DFT results

formula; symmetry; case; method; remark; result; measured
γ-Si3N4; Fd-3m; under +5.4% shear between [001] and [110]; PBE; -; "E_strained − E_unstrained 25.06 meV atom⁻¹; σ_shear 17.59 GPa"; -
monoclinic Ga2PAs; Cm; uniaxial [100] strain of +3%, laterally clamped; HSE06@PBE; -; theoretical band gap 1.5 eV; unstrained GaP0.5As0.5 (alloy, F-43m): band gap = 2.05 eV
monoclinic GeSiO4; P2_1/c; -; GW (G₀W₀@PBE); -; theoretical band gap 5.0 eV; -
cubic GaP; -; -; PW91; -; directionally averaged hole effective mass (harmonic mean) 0.189 m₀; hole mass = 0.6 m_e (cubic)
tetragonal Ti4Rh5Ni; P4/mmm; at the lattice parameters of Ti4Co5Ni; optB88-vdW; -; density of electronic states g(E) within roughly 0.2 eV on either side of the Fermi level 0.833 states/eV per atom; -
cubic SrCaHfTiO6; F-43m; -; PBE; -; theoretical direct gap Eg,dir 2.529 eV; -
tetragonal Fe2CoNi; P4/mmm; -; PBEsol; -; min. optical phonon freq. at Γ (imag. as negative) 191.4 1/cm; -
trigonal SnSi5; P3m1; -; PET-OMat-S (machine-learned potential); -; ΔEf 0.1 eV atom⁻¹; -
NbSnSe2Te2; P-6m2; at 3 GPa; PW91; -; density of electronic states g(E) within roughly 0.2 eV on either side of the Fermi level 0.509 states/eV per atom; -
orthorhombic EuSn2Ge3; Pbcm; -; PBE+U; -; magnetic moment per atom 1.2 Bohr magnetons per atom; -
tetragonal Fe6PdNi; P4/mmm; -4.5% biaxial strain in (001), no Poisson relaxation; r²SCAN; -; "density of electronic states g(E) within roughly 0.2 eV on either side of the Fermi level 0.666 states/eV per atom; spin polarisation in the vicinity of the Fermi level -63.39 %; maximum local spin moment 2.811 μB"; -
trigonal HgSiN2; P3m1; -; r²SCAN; -; ΔEf 0.2 eV atom⁻¹; -
SnPtS2Se2; -; sheet, +0.5% uniaxial strain in its plane, at right angles to a shortest lattice vector; PBE0@PBE; doubtful; EA 4.0 eV; -
monoclinic CuAg2TeS3Cl; Cm; -; PBEsol; -; volume per atom 22 Å3/atom; -
SnGeSiN4; Cm; -; PBEsol; -; "directionally averaged hole effective mass (harmonic mean) 0.647 m₀; arithmetic mean of the Voigt and Reuss shear moduli 156.6 GPa; modulus of elasticity (Hill average) 382.3 GPa"; -
rhombohedral MoAsBr; R3m; -; r2SCAN+rVV10; -; volume per atom 21 Å3/atom; -
orthorhombic K2Zn2Cr2O7; Pnn2; -; r²SCAN; -; magnetic moment per atom 0.3 Bohr magnetons per atom; -
tetragonal Cr2Tl; I4/mmm; under biaxial strain of +3% in the (001) plane; PBEsol; -; strain along the (001) plane normal -3.817 %; -
orthorhombic Pt3Zn3Sn2; Pmm2; under biaxial strain of +1% in the (010) plane; PBEsol; doubtful; E_strained − E_unstrained 1.840 meV atom⁻¹; -
PbZrO3; P4mm; -1% biaxial strain in the (001) plane; PBEsol; -; volume per atom 14 Å3/atom; unstrained PbZrO3 (Pbam): volume = 14.25 Å³/atom (300 K, diffraction)
monoclinic ScAlO3; C2/m; under biaxial strain of +0.75% in the (001) plane; LDA; -; "a-axis lattice constant 10.94 Å; cell length b 2.986 Å; c 6.479 Å; density 3.909 g cm⁻³; mean NN distance 1.904 Å; smallest first-neighbour distance of oxygen 1.791 Å"; unstrained ScAlO3 (perovskite, Pnma): density = 4.28 g/cm³
Sc3GaO6; R3; -; PBE0; -; theoretical band gap 6.7 eV; -
tetragonal CrO2; P4_2nm; -; PBE; not the ground state; volume per atom 10 Å3/atom; CrO2 (P42/mnm): volume = 9.50 Å³/atom (diffraction)
tetragonal CrTaO4; I4_1md; ferromagnetic order; PBE; -; magnetic moment per atom 0.5 Bohr magnetons per atom; -